Simulation summary

Compound, Space group, System, Functional, Remark, Volume [Å³/atom], experiment
Pt3CuAu2La2, Cm, -1.2% equibiaxial strain in (001), DFT-PBEsol, -, 19.6, -
NbAgRb2O4, I-42m, -, SevenNet-0+D3(BJ) (machine-learned potential), -, 21.0, -
C2N2Te2, P212121, at a pressure of 4 GPa, PET-OMAD-S+D3(BJ) (machine-learned potential), doubtful: it relaxed to a cell whose proportions differ from the given one's by over 8%, 18.1, -
Rb4SiO4, P-1, -3% axial strain in the [100] direction, DFT-r2SCAN, -, 19.8, -
Mn2La, Fd-3m, -, DFT-HSE06, not the ground state; doubtful, 25.9, -
Sn2Cd2MgTe5, R-3m, -, DFT-PBEsol, -, 28.4, -
Al3Ti2W, Amm2, +2.4% axial strain in the [001] direction, DFT-PBEsol, -, 15.5, -
NiMoV2, P4/mmm, -, PET-OMat-S (machine-learned potential), -, 13.4, -
AuCuSnTe3, P21/m, -, DFT-PBEsol, -, 25.2, -
VCr2CdO6, R3, "ordered, space group R3, 12% unlike pairs", PET-OMat-S (machine-learned potential), -, 11.1, -
TiSiGe, P2/c, -4.5% equibiaxial strain in (010), PET-OMAD-S (machine-learned potential), -, 13.6, -
VS, I41md, -, MACE-MPA-0 (machine-learned potential), -, 13.0, VS (P63/mmc): volume = 14.21 Å³/atom (diffraction)
NiFe5Mn2, P4mm, -, MACE-MPA-0 (machine-learned potential), -, 11.7, -
ordered Ta0.6Nb0.4C, Immm, +2.25% equibiaxial strain in (010), DFT-PBEsol, -, 11.4, -
GeSi5, C222, +3% equibiaxial strain in (001), DFT-PBEsol, -, 21.2, -
Cd5BeS6, P3m1, -, SevenNet-l3i5 (machine-learned potential), -, 24.2, -